Calculated properties

## monoclinic MnAlB (C2/m), under biaxial strain of +2.4% in the (001) plane
PET-OMat-S (machine-learned potential) results
volume: 11 Å³/atom

## orthorhombic Co3Ni7 (Amm2)
rMS-RPBEl results
net spin moment: 1.0 Bohr magnetons per atom

## tetragonal dichromium carbide (I4/mcm)
PBEsol+DMFT results
largest lasting magnetic moment of any d shell in the paramagnetic regime: 0.180 μ_B
largest equal-time local magnetic moment of any d shell: 1.882 μ_B
mass enhancement factor: 1.240

## monoclinic C2H8AtN (C2/m)
rVV10 results
lowest zone-centre optic mode frequency (negative when imaginary): 30.81 1/cm

## trigonal La3YLu2O9 (P3m1), under biaxial strain of -1% in the (10-10) plane
r²SCAN results
volume: 15 Å³/atom

## tetragonal BeSc2SiN4 (I-42m)
PBEsol results
B0: 164 GPa

## orthorhombic MoCr2InB4 (Pmmm)
PBEsol results
volume: 10 Å³/atom

## tetragonal SrHg3Ga (I4mm)
r²SCAN results
D_calc: 9.853 g/cc
average nearest-neighbour interatomic distance: 2.837 angstrom
a-axis length: 4.734 angstrom
cell length c: 11.41 angstrom
Hg-site bond distance averaged over the first neighbor shell: 2.857 angstrom

## La2Zr2O7 (Fd-3m), -1.2% biaxial strain in the (111) plane
HSE06 results
CBM effective mass: 0.87 m₀

## rhombohedral manganese(III) sulfide (R-3c), under biaxial strain of -1% in the (0001) plane
PBEsol results
electronic density of states near the Fermi level (within about 0.2 eV): 0.532 states/eV per atom
highest spin magnetic moment among all atomic sites: 2.035 μ_B
total energy per atom referenced to zero strain: 1.722 meV/atom
average in-plane normal stress (+ tensile, − compressive): -1.771 GPa

## Cr6RuPd (Pm-3)
MACE-MPA-0 (machine-learned potential) results
remark: without LO-TO splitting
highest Γ-point phonon frequency: 200 1/cm

## orthorhombic PtPdHgIn (Pmmm), at 4 gigapascals
SCAN+rVV10 results
electronic density of states near the Fermi level (within about 0.2 eV): 0.404 states/eV per atom
average Fermi velocity: 7.204 10⁵ m/s

## monoclinic In3SiCP2N (Pm)
r²SCAN results
D_calc: 5.213 g/cc
average nearest-neighbour interatomic distance: 2.154 angstrom
a-axis length: 6.233 angstrom
lattice parameter b: 3.585 angstrom
cell length c: 6.564 angstrom
conventional-cell β: 90.73 deg

## triclinic Cu2CdTiSeS3 (P1)
r²SCAN results
calculated smallest valence-to-conduction band gap at the same k-point: 1.190 eV

## triclinic C6H8B2O4 (P-1), +2.4% (010) biaxial strain, out-of-plane dimension fixed
r²SCAN+D4 results
CBM effective mass: 1.79 m₀

## FeMnPt4Ni4 (P4mm)
PET-OMat-S (machine-learned potential) results
remark: not the ground state
Voigt–Reuss–Hill shear modulus: 93.01 GPa
polycrystalline Young's modulus (Hill): 246.5 GPa
elastic modulus C11: 407.5 GPa
elastic modulus C12: 154.7 GPa
elastic modulus C13: 186.8 GPa
elastic modulus C33: 272.4 GPa

## SnSe, sheet, +1.5% biaxial strain in its plane
LDA results
EA: 3.8 eV

## tetragonal MgAg2ZrSe4 (I-4), +3.6% (001) biaxial strain, out-of-plane dimension fixed
HSE06 results
CBM effective mass: 0.69 m₀

## cubic lithium gallium nitride (Ia-3), under biaxial strain of -1% in the (110) plane
HSE06 results
calculated bandgap energy: 3.8 eV
measured: unstrained Li3GaN2 (Li3AlN2 type, Ia-3): optical gap = 4.15 eV (298 K, optical absorbance and photoacoustic)

## hexagonal CeCo3B2 (P6/mmm), under biaxial strain of +3% in the (0001) plane
LDA results
electronic density of states near the Fermi level (within about 0.2 eV): 0.799 states/eV per atom

## monoclinic C8H4Cl2N2 (C2/c), at 2 gigapascals
r²SCAN+D3(BJ) results
a-axis length: 3.600 angstrom
lattice parameter b: 18.40 angstrom
cell length c: 10.29 angstrom
D_calc: 1.942 g/cc
average nearest-neighbour interatomic distance: 1.249 angstrom
shortest C nearest-neighbour distance: 1.080 angstrom
measured: C8H4Cl2N2 (C2/c): a = 3.828, b = 18.905, c = 10.887 Å (120 K, X-ray diffraction, on the paper's own axes)

## rhombohedral CoCrH6 (R-3)
LDA results
highest spin magnetic moment among all atomic sites: 2.471 μ_B

## Ca3RhCu (P21/m)
PET-OMAD-S (machine-learned potential) results
Voigt–Reuss–Hill shear modulus: 17.76 GPa
polycrystalline Young's modulus (Hill): 46.69 GPa
Poisson's ratio (Voigt–Reuss–Hill average): 0.314
polycrystalline longitudinal sound velocity: 4.045 km s⁻¹
vt (polycrystal): 2.106 km s⁻¹
elastic-constant Debye temperature TD: 244.0 K

## NiIn5 (I4/mcm)
MACE-MPA-0 (machine-learned potential) results
Voigt–Reuss–Hill shear modulus: 15.21 GPa
polycrystalline Young's modulus (Hill): 41.53 GPa
total-energy difference E − E_Pmma: 25.72 meV/atom
Poisson's ratio (Voigt–Reuss–Hill average): 0.366
polycrystalline longitudinal sound velocity: 3.062 km s⁻¹
vt (polycrystal): 1.409 km s⁻¹

## orthorhombic ZrMnIr (Imma)
MS-PBEl results
electronic density of states near the Fermi level (within about 0.2 eV): 0.860 states/eV per atom
highest spin magnetic moment among all atomic sites: 2.742 μ_B

## Sn2ZnS3 (I4/mmm)
rVV10 results
remark: without LO-TO splitting
highest Γ-point phonon frequency: 302 1/cm

## trigonal InB2N2Sb (P3m1)
r²SCAN+rVV10 results
formation energy: 0.3 eV/atom

## KHgBr3 (Pm-3m)
HSE06 results
B0: 27 GPa

## TiTaRe3 (Fmm2), -3.6% biaxial strain in the (001) plane, other dimensions held
mBEEF results
electronic density of states near the Fermi level (within about 0.2 eV): 0.570 states/eV per atom

## orthorhombic VFeAu4 (Cmmm)
PBEsol results
remark: doubtful
volume: 16 Å³/atom

## orthorhombic Fe5SbAs3 (Imm2)
PBEsol results
volume: 14 Å³/atom

## orthorhombic Co2Pt7 (Fmmm)
PBEsol results
calculated bandgap energy: 0.0 eV